Simulation summary

rSCAN gives AcCdOP (space group P4/nmm) a computed band gap of 1.62 eV.

HSEsol+SOC gives the (100) surface plane of lead dioxide (PbO2) (space group Pnma) (8.1 Å film) a computed band gap of 0.79 eV. In experiments on bulk PbO2 (β, P42/mnm), the optical gap is 1.7 eV.

r²SCAN+D4 predicts that the (100) surface plane of alpha-thorium tetrachloride (9.7 Å film) has a computed band gap of 4.35 eV.

rMS-RPBEl gives the (110) surface plane of Mg4Rh5Sc (space group P4/mmm) (8.8 Å film) a computed band gap of 0.00 eV.

PBEsol+DMFT gives the (001) surface plane of DyIn2Ni (space group Cmcm) (7.4 Å film) (remark: 4f levels left out) a computed band gap of 0.00 eV.

HSE03 predicts that a two-dimensional crystal of GeInSbTe4 (space group R3m) (2 layers) has a computed band gap of 0.29 eV.

hybrid DFT (HSE06) gives the (001) surface plane of Ge2NY4 (space group I4/mmm) (22.6 Å film) a computed band gap of 0.00 eV.

hybrid DFT (HSE06) gives the (001) surface plane of Ag2GaZn8 (space group C2/m) (19.0 Å film) a computed band gap of 0.00 eV.

DFT (PBEsol) gives the (101) surface plane of Au3Ca2Sr (space group P4/mmm) (13.8 Å film) a computed band gap of 0.00 eV.

hybrid DFT (HSE06) predicts that the (110) surface plane of tetratantalum hafnium pentacarbide (HfTa4C5) (space group I4/m) (10.0 Å film) has a computed band gap of 0.00 eV.

hybrid DFT (HSE06) predicts that the (0001) surface of hexagonal LaH3O3 (space group P63/m) (3.8 Å film) has a computed band gap of 5.87 eV.

r²SCAN+rVV10 predicts that Cu2Ni2Zn4SiGe (space group P2/m) has a computed band gap of 0.00 eV.

hybrid DFT (HSE06) gives the (100) surface of Cs2HfCl4Br2 (space group C2/m) (6.4 Å film) a computed band gap of 5.01 eV.

hybrid DFT (HSE06) predicts that the (110) surface plane of Mg2MnS6Sc2 (space group C2/m) (15.7 Å film) has a computed band gap of 2.37 eV.

HSEsol gives the (100) surface of MgMnP (space group P4/nmm) (3.7 Å film) a computed band gap of 0.00 eV.

DD-r²SCANH gives AlN3Sc2 (space group I4/mmm) a computed band gap of 1.44 eV.

HSE06+D3(BJ) gives HfS3Se3Zr2 (space group Cm) a computed band gap of 1.30 eV.

HISS predicts that a sheet of Zr3S5Te (space group P31m) (3 layers) has a computed band gap of 1.76 eV.

MS2 predicts that the (001) surface of KBH4 (space group P42/nmc) (16.3 Å film) has a computed band gap of 6.42 eV.

MGGAC gives the (11-20) surface plane of Al2PtSr (space group R-3m) (4.3 Å film) a computed band gap of 0.00 eV.

HISS gives the (311) surface plane of antifluorite lithium oxide (9.7 Å film) a computed band gap of 4.51 eV. Measurements on bulk Li2O (Fm-3m) find an optical gap of 6.6 eV (optical absorption).

WC gives the (11-20) surface plane of ordered AlP0.25As0.75 (space group P3m1) (6.0 Å film) a computed band gap of 1.09 eV.

hybrid DFT (HSE06) predicts that BGaZr2 (space group R-3m) has a computed band gap of 0.00 eV.

HSE06+D3 gives a two-dimensional crystal of AsSe2 (space group C2/m) (5 layers) a computed band gap of 1.20 eV.

hybrid DFT (HSE06) predicts that the (100) surface plane of CuGe2PdSr (space group I-4m2) (6.5 Å film) has a computed band gap of 0.00 eV.

hybrid DFT (HSE06) gives the (010) surface of CrCoP (space group Pnma) (3.5 Å film) a computed band gap of 0.00 eV.

hybrid DFT (HSE06) gives the (001) surface plane of Ag2In (space group Cmcm) (12.0 Å film) a computed band gap of 0.00 eV.

DFT (PBEsol) gives the (100) surface plane of CNO2Sc4 (space group I4/mmm) (9.0 Å film) a computed band gap of 0.00 eV.

vdW-DF3-opt2 gives the (100) surface plane of Ge2Hf3Ni (space group Pnma) (5.3 Å film) a computed band gap of 0.00 eV.

DFT (PBEsol) predicts that the (10-11) surface plane of μ-Ni7Ta6 (4.1 Å film) has a computed band gap of 0.00 eV.

r²SCAN+SOC gives the (110) surface of YHf4Ru5 (space group P4/mmm) (9.1 Å film) a computed band gap of 0.00 eV.

DFT (LDA) gives the (10-10) surface plane of Ag3Mg4Rh2 (space group P-3m1) (15.4 Å film) a computed band gap of 0.00 eV.